T′-Nd2CuO4 (space group I4/mmm) by rVV10 → volume 14.1 Å³/atom; vs measured: volume 13.45 Å³/atom (20 K, diffraction)
Sn$_{4}$As$_{3}$ (space group R-3m) by SCAN → volume 25.1 Å³/atom; vs measured: volume 24.76 Å³/atom (diffraction)
InBr (indium monobromide) (space group Cmcm) by PBE+D3 → volume 31.6 Å³/atom; vs measured: volume 32.67 Å³/atom (diffraction)
Rb4Ge(P2S6)2 (space group C2/c) by vdW-DF2 → volume 29.5 Å³/atom; vs measured: volume 27.35 Å³/atom (293 K, diffraction)
monoclinic tungsten(IV) oxide by rev-vdW-DF2 → volume 11.2 Å³/atom; vs measured: volume 11.09 Å³/atom (diffraction)
zinc orthosilicate-I by r2SCANh → volume 12.3 Å³/atom; vs measured: volume 12.52 Å³/atom (diffraction)
orthorhombic VIr by PBE → volume 13.8 Å³/atom; vs measured: volume 13.67 Å³/atom (diffraction)
OsTe$_{2}$ (osmium ditelluride) (space group Pa-3) by optB88-vdW → volume 22.9 Å³/atom; vs measured: volume 21.81 Å³/atom (diffraction)
α-Sn (space group Fd-3m) by PBEsol, at 300 K with vibrations, on the crystal relaxed again in that → volume 35.2 Å³/atom; vs measured: volume 34.19 Å³/atom (diffraction)
Cs2MgGe3Se8 (space group P212121) by r2SCAN+D4 → volume 31.5 Å³/atom; vs measured: volume 30.95 Å³/atom (293 K, diffraction)
AlB2-type scandium diboride (space group P6/mmm) by revPBE+D3 → volume 9.6 Å³/atom; vs measured: volume 10.08 Å³/atom (diffraction)
GdNi (space group Cmcm) by optB86b-vdW → volume 20.0 Å³/atom; vs measured: volume 20.66 Å³/atom (diffraction)
beta-Ga2O3 (space group C2/m) by HSE06 → volume 10.6 Å³/atom; vs measured: volume 10.44 Å³/atom (273 K, diffraction)
Ni$_{3}$B (trinickel boride) (space group Pnma) by HSE06 → volume 9.1 Å³/atom; vs measured: volume 9.48 Å³/atom (293 K, diffraction)
La$_{2}$O$_{2}$Te (lanthanum oxytelluride) (space group I4/mmm) by r2SCANh → volume 22.4 Å³/atom; vs measured: volume 22.13 Å³/atom (diffraction)
Li (space group Im-3m) by revPBE → volume 21.1 Å³/atom; vs measured: volume 21.61 Å³/atom (293 K, diffraction)